Computed values

an optimally tuned hybrid predicts that CsDyCdSe₃ (space group Cmcm) (cell and ions relaxed in r2SCAN+rVV10) (remark: 4f levels left out) has a computed bandgap of 3.84 eV. Experiment gives it a band gap of 2.57 eV (single crystal, (010) face).

PBE predicts that lithium hydroxide (space group P4/nmm) has a computed bandgap of 3.97 eV.

AM05 predicts that BaV₂O₆·H₂O (space group P2₁2₁2₁) has a computed bandgap of 3.13 eV.

HLE17 gives K₂CuGa₃Se₆ (space group C2/c) (cell and ions relaxed in r2SCAN+rVV10) a computed bandgap of 1.82 eV.

rev-vdW-DF2 gives PbCuAsS3 (space group Pmn21) a computed bandgap of 0.76 eV. As measured, PbCuAsS3 (Pmn21) has a band gap of 1.31 eV (orthorhombic).

r2SCAN+rVV10 gives Li₂PbGeS₄ (space group I-42m) a computed bandgap of 2.61 eV. In experiments on it, the band gap is 2.41 eV (tetragonal).

r2SCANh predicts that trigonal antimony triiodide (cell and ions relaxed in r2SCAN+rVV10) has a computed bandgap of 2.70 eV. Measurements on it find a band gap of 2.1 eV (single crystal, 295 K, optical absorption).

r2SCAN with spin-orbit coupling gives CaZn2P2 (space group P-3m1) (on the r2SCAN structure) a computed bandgap of 1.10 eV.

optB86b-vdW predicts that delafossite copper gallium oxide has a computed bandgap of 0.91 eV. Experimentally, it has a band gap of 2.55 eV (powder, optical absorption).

LC-ωPBE predicts that Ba₂BiInSe₅ (space group Cmc2₁) (cell and ions relaxed in r2SCAN+rVV10) has a computed bandgap of 6.05 eV. As measured, it has an optical gap of 1.4 eV (powder, 298 K, diffuse reflectance).

HSE06, corrected for spin-orbit coupling predicts that tetragonal BiOCl (space group P4/nmm) has a computed bandgap of 3.26 eV. Measurements on it find a band gap of 3.4 eV (matlockite (PbFCl type), approximate).

revPBE+D3 predicts that SrGe2 (space group P-3m1) has a computed bandgap of 0.00 eV.

r2SCAN0 predicts that strontium magnesium fluoride (space group P2₁) has a computed bandgap of 10.45 eV.

SCAN predicts that Ruddlesden–Popper Sr₃Ti₂O₇ has a computed bandgap of 2.37 eV. Measurements on it find a band gap of 3.2 eV (layered perovskite).

PBE predicts that lithium hexafluorozirconate (space group P-31m) has a computed bandgap of 6.76 eV.

PBE0 predicts that indium(III) fluoride (space group R-3c) has a computed bandgap of 7.08 eV. Measurements on it find a band gap of 8.2 eV.

PBE0 predicts that Rb₅Li₆B₁₁O₂₂ (space group C2) has a computed bandgap of 6.76 eV.

vdW-DF3-opt2 gives cotunnite-type calcium hydride (space group Pnma) a computed bandgap of 3.04 eV.

r2SCAN0 gives Hg₃Se₂Br₂ (space group C2/m) (cell and ions relaxed in r2SCAN+rVV10) a computed bandgap of 3.24 eV. In the lab, Hg3Se2Br2 (C2/m) shows a band gap of 2.22 eV (direct).

G0W0@r2SCAN+U predicts that alpha-CoI2 (space group P-3m1) (on the r2SCAN+U+rVV10 structure) has a computed bandgap of 3.31 eV.

optB88-vdW predicts that Bi12SiO20 (space group I23) has a computed bandgap of 2.41 eV. Experimentally, Bi12SiO20 (I23) has a band gap of 3.4 eV (80 K, photocurrent excitation).

HSE06 gives livingstonite HgSb₄S₈ (cell and ions relaxed in r2SCAN+rVV10) a computed bandgap of 1.73 eV. In experiments on it, the band gap is 1.68 eV (powder, diffuse reflectance absorption edge).

rVV10 gives pyrite-type osmium diselenide a computed bandgap of 0.00 eV.

G0W0@PBE gives delta-erbium sesquisulfide (with r2SCAN cell and atomic positions) (remark: 4f levels left out) a computed bandgap of 2.68 eV. When Er2S3 (P21/m) is measured, the band gap is 2.58 eV (monoclinic, single crystal).

LAK gives titanium dibromide (space group P-3m1) a computed bandgap of 1.17 eV.

HSE06 predicts that NGO (space group Pnma) (remark: 4f levels left out) has a computed bandgap of 5.59 eV. As measured, NdGaO3 (Pnma) has a band gap of 3.8 eV (single crystal).

r2SCAN0 gives K2EuSiSe5 (space group P21/c) a computed bandgap of 3.29 eV. Measurements on it find a band gap of 2.0 eV (monoclinic).

r2SCANh predicts that lithium metaborate (space group P2₁/c) has a computed bandgap of 7.18 eV. In the lab, it shows an optical gap of 7.56 eV (vacuum-UV transmission cutoff).

r2SCAN predicts that K₂EuGeSe₅ (space group P2₁/c) has a computed bandgap of 0.28 eV. Measurements on K2EuGeSe5 (P21/c) find a band gap of 1.84 eV (monoclinic).

r2SCAN predicts that mercury(I) sulfate (space group P2/c) has a computed bandgap of 2.48 eV.

r2SCAN0 gives K₂Au₂SnS₄ (space group P-1) a computed bandgap of 3.74 eV. Experiment gives it a band gap of 2.78 eV.

HSE06 gives sodium indate (space group R-3m) a computed bandgap of 3.60 eV. In the lab, it shows a band gap of 3.9 eV (rhombohedral delafossite, powder, diffuse reflectance spectroscopy).